At the DFT-PBEsol level, Pd4S5F3 (Imm2) (at 3 GPa) shows a cell volume per atom of 16 Å^3/atom.
According to DFT-PBEsol, Li2TaNbO6 (R-3) (+2.4% equibiaxial strain in (0001)) has a cell volume per atom of 11 Å^3/atom.
At the PBE+U level, Pb5ZrV4O15 (Pmm2) shows a cell volume per atom of 15 Å^3/atom.
According to DFT-PBEsol, Hf3SiO8 (P2/m) (at 4 GPa) has a cell volume per atom of 11 Å^3/atom.
According to MACE-MPA-0+D3(BJ) (machine-learned potential), BiAl3O6 (Cm) has a cell volume per atom of 11 Å^3/atom.
At the rVV10 level, MgSnO2 (P4mm) shows a cell volume per atom of 18 Å^3/atom.
At the DFT (LDA) level, In4GaAlN6 (P3m1) (-1% strain applied along the [11-20] axis) shows a cell volume per atom of 14 Å^3/atom.
According to PBE+U, SrCa2Fe6O12 (P-6) has a cell volume per atom of 11 Å^3/atom.
According to DFT-PBEsol, baddeleyite-type TiO2 (P21/c) has a cell volume per atom of 10 Å^3/atom. In the lab, TiO2 (P21/c) shows a volume of 8.68 Å³/atom (diffraction).
According to DFT-PBE, Zn2Ga2O5 (P63/mmc) has a cell volume per atom of 11 Å^3/atom.
According to AM05, fcc Pt has a cell volume per atom of 15 Å^3/atom. In experiments on it, the volume is 15.08 Å³/atom (diffraction).
According to DFT-PBE, KNaNiF4 (Fmm2) has a cell volume per atom of 14 Å^3/atom.
According to PET-OMat-S (machine-learned potential), Ti2WAl9 (P4/mmm) (-2.4% strain applied along the [001] axis) has a cell volume per atom of 16 Å^3/atom.
According to revPBE, ZrGe2SiO8 (Cmmm) (+1.6% equibiaxial strain in (001)) has a cell volume per atom of 11 Å^3/atom.
According to DFT-PBEsol, SrSc2ZrO6 (P4/mmm) has a cell volume per atom of 12 Å^3/atom.
At the DFT-PBE level, Er3Ni20C6 (Fm-3m) shows a cell volume per atom of 10 Å^3/atom.
According to PET-MAD-S 1.6 (machine-learned potential), ordered Ga0.75Al0.25Sb (Amm2) (-1% strain applied along the [010] axis) has a cell volume per atom of 29 Å^3/atom.
According to SevenNet-l3i5 (machine-learned potential), Sc2GaAlO6 (P-6m2) (at 16 GPa) has a cell volume per atom of 10 Å^3/atom.
According to revTPSS, zincblende Sn0.5Ge0.5 has a cell volume per atom of 29 Å^3/atom.
According to GFN1-xTB (tight binding), Ge7C (C2/m) (+2.25% biaxial strain in the (001) plane) has a cell volume per atom of 22 Å^3/atom.
At the PBE+D3(BJ) level, ordered W0.25Mo0.75S2 (P-6m2) shows a cell volume per atom of 17 Å^3/atom.
According to DFT-PBE, ErFe5Al7 (Imm2) has a cell volume per atom of 14 Å^3/atom.
At the DFT-PBEsol level, ordered Hf0.5Ti0.5O2 (P-421m) shows a cell volume per atom of 11 Å^3/atom.
At the PET-MAD-S 1.6+D3(BJ) (machine-learned potential) level, AlBNP (P-6m2) shows a cell volume per atom of 15 Å^3/atom.